Q: What does MACE-MPA-0+D3(BJ) (machine-learned potential) give for Ga2Al2Te5Se [Cm]?
A: The enthalpy of formation is -0.39 eV/atom.

Q: What does DFT (LDA) give for Cd2Zn3O5 [R3m]?
A: The enthalpy of formation is -1.37 eV/atom.

Q: What does DFT-PBEsol give for BeCuAgSiS4 [I-4]?
A: The enthalpy of formation is -0.56 eV/atom.

Task: estimate the LAK result for LiSiSr2 [Amm2] (remark: doubtful: it includes the strain energy of another functional's geometry).
Answer: enthalpy of formation -0.17 eV/atom

Task: estimate the DFT-r2SCAN result for Sr2PbO4 [P21/m].
Answer: enthalpy of formation -2.06 eV/atom
As measured, Sr2PbO4 (Pbam) has a formation enthalpy of -1565 kJ/mol, or -2.317 eV/atom (powder, 298.15 K, isoperibol solution calorimetry in 6M HCl).

Task: estimate the DFT-r2SCAN result for CoFe2Mn3 [P2/m] (remark: not the ground state; doubtful).
Answer: enthalpy of formation 0.53 eV/atom

Q: What does DFT-HSE06 give for ordered PtSi0.5Ge0.5 [Pmc2_1]?
A: The enthalpy of formation is -0.69 eV/atom.

Task: estimate the DFT (LDA) result for SSeTe4Zr3 [P3m1] (remark: doubtful: it includes the strain energy of another functional's geometry).
Answer: enthalpy of formation -1.05 eV/atom

Q: What does PET-OMat-S (machine-learned potential) give for AgLaNiZn [R3m]?
A: The enthalpy of formation is -0.28 eV/atom.

Task: estimate the DFT (LDA) result for O5SeTi3 [P31m].
Answer: enthalpy of formation -2.99 eV/atom

Q: What does PET-MAD-S 1.6 (machine-learned potential) give for MgScTi [P3m1]?
A: The enthalpy of formation is 0.12 eV/atom.

Task: estimate the DFT-r2SCAN result for Pb3MgGeTe5 [R3m].
Answer: enthalpy of formation -0.48 eV/atom

Q: What does DFT-r2SCAN give for FeGa2Mn [Fm-3m]?
A: The enthalpy of formation is -0.04 eV/atom.

Task: estimate the r2SCAN+D3(BJ)+SOC result for Hf2Se6Sn [R-3] (remark: doubtful: it includes the strain energy of another functional's geometry).
Answer: enthalpy of formation -1.13 eV/atom

Q: What does DFT (LDA) give for MgAcGeBr [R-3m] (remark: doubtful: it includes the strain energy of another functional's geometry)?
A: The enthalpy of formation is -1.18 eV/atom.

Q: What does DFT-r2SCAN give for Sn2Ti [I4/mmm]?
A: The enthalpy of formation is -0.08 eV/atom.